crystal & symmetry & case & functional & remark & result & measured \\
\hline
MoWO5 & Cmcm & - & DFT (PBE) & - & DOS within ~0.4 eV of E$_{F}$ 0.379 states/eV per atom & - \\
Rh2O3(II)-type gallium(III) oxide & - & under biaxial strain of +2.4% in the (001) plane & SevenNet-0 (machine-learned potential) & - & cell volume per atom 10.1 A^3/atom & unstrained Ga2O3 (C2/m): volume 10.44 Å³/atom (273 K, diffraction) \\
Ni3Au2Cd3 & Pmmm & - & DFT (PBE) & - & lowest q = 0 optical phonon frequency ν$_{opt}$ (minus sign if imaginary) 56.28 cm^-1 & - \\
GdVB$_{4}$ & #55 & - & PBE+U & - & magnetic moment 1.16 μ_B/atom & - \\
Mg$_{10}$ZnPb & #189 & - & DFT (PBEsol) & - & DOS within ~0.4 eV of E$_{F}$ 0.389 states/eV per atom & - \\
ordered Cd$_{0.5}$Zn$_{0.5}$Te & #156 & -2% strain applied along the [11$\bar{2}$0] axis & bond-order (force field) & - & lowest q = 0 optical phonon frequency ν$_{opt}$ (minus sign if imaginary) 61.20 cm^-1 & - \\
T1-phase sodium niobate & - & under biaxial strain of -3% in the (001) plane & DFT (PBEsol) & - & cell volume per atom 11.2 A^3/atom & unstrained NaNbO3 (Pbcm): volume 11.88 Å³/atom (diffraction) \\
Sr$_{2}$BiTaO$_{6}$ & #123 & - & r2SCAN meta-GGA & - & heat of formation -2.54 eV atom⁻¹ & - \\
BaCaNb2O6 & Fm-3m & on the lattice of BaSrNb2O6 & MACE-MPA-0 (machine-learned potential) & - & isotropic aggregate V$_{P}$ 6.651 km/s; polycrystalline transverse sound velocity 3.436 km/s; Debye temperature derived from elastic moduli 475.9 K & - \\
MnCoPd$_{2}$ & #47 & under biaxial strain of +2.4% in the (100) plane & DFT (PBE) & - & magnetic moment 1.60 μ_B/atom & - \\
TaWCrC & #187 & - & rSCAN & doubtful: it includes the strain energy of another functional's geometry & heat of formation 0.12 eV atom⁻¹ & - \\
AlB2-type lutetium diboride & - & - & r2SCAN meta-GGA & - & DOS within ~0.2 eV of E$_{F}$ 0.260 states/eV per atom; average Fermi velocity 7.289 10⁵ m/s & - \\